Computed values

TiGe in P63/mmc by DFT (PBEsol) -> ρλ along the c-axis 31.12 10⁻¹⁶ Ω m²
cubic Ag7Li in Fm-3m, #225 by GFN1-xTB (tight binding) -> GH 21.30 GPa, Hill-averaged Young's modulus 59.42 GPa, elastic constant C11 112.3 GPa, elastic constant C12 85.38 GPa, elastic constant C44 28.93 GPa, ν (Hill average) 0.395
δ-Ni2Al3 by DFT (PBEsol) -> lattice parameter a 4.003 angstrom, lattice constant c 4.860 angstrom, theoretical density 4.883 g/cc, average nearest-neighbour interatomic distance 2.418 angstrom, shortest Ni–neighbor distance in the first coordination shell 2.417 angstrom, maximum distance from Ni to its first-shell neighbors 2.710 angstrom [experimental value: a = 4.036, c = 4.9 Å (Ni2Al3 type), density 4.76 g/cm³ (hexagonal)]
GeSSe in P3m1, -1.5% uniaxial strain along [0001], other dimensions held by DFT-LDA -> E(ε) − E(0) 0.551 meV/atom, σ_uniaxial (tensile > 0) -0.605 GPa
B2 ZnY by revPBE -> average volume per atom 23.5 A^3/atom [experimental value: volume 22.90 Å³/atom (diffraction)]
tetragonal Mo3Nb in P4/mmm, #123 by DFT (PBE) -> average volume per atom 16.3 A^3/atom
tetragonal IrCdSi3 in I4mm, #107 by PET-MAD-S 1.6 (machine-learned potential) -> softest optical mode frequency at q = 0 (negative if unstable) 106.2 cm^-1
rhombohedral CdCaC2O6 in R-3, #148 by DFT (PBEsol) -> direction-averaged lattice contribution to the thermal conductivity at 300 K 3.494 W/m·K, basal-plane (⊥ c) lattice thermal conductivity at T = 300 K 3.736 W/m·K, lattice contribution to the c-axis thermal conductivity at 300 K 3.010 W/m·K, orientation-averaged phonon thermal conductivity at 300 K for isotopically pure material 3.513 W/m·K
KF in Fm-3m, at 10 GPa by AM05 (remark: without LO-TO splitting) -> highest optical phonon frequency at Γ 275 cm^-1 [experimental value: KF (Fm-3m) at ambient pressure: highest zone-centre phonon 185.8 cm⁻¹]
gold, (001) in-plane biaxial strain of +2% by DFT (PBEsol) -> phonon contribution to the basal-plane electrical resistivity at 300 K 2.448 μΩ cm, phonon-limited electrical resistivity ρc at 300 K 2.404 μΩ cm, λ 0.169, electron MFP at 300 K 35.77 nm [experimental value: unstrained Au (Fm-3m): resistivity 2.35 μΩ cm (bulk), electron–phonon coupling constant 0.13 (femtosecond pump-probe reflectivity); unstrained Au (fcc, Fm-3m): resistivity 2.35 μΩ cm (293 K)]
trigonal Ga4As3Sb in P3m1, #156 by PET-OMAD-S (machine-learned potential) (remark: without LO-TO splitting) -> highest optical phonon frequency at Γ 250 cm^-1
RuIrGeSi in P4mm by r2SCAN meta-GGA -> average volume per atom 13.5 A^3/atom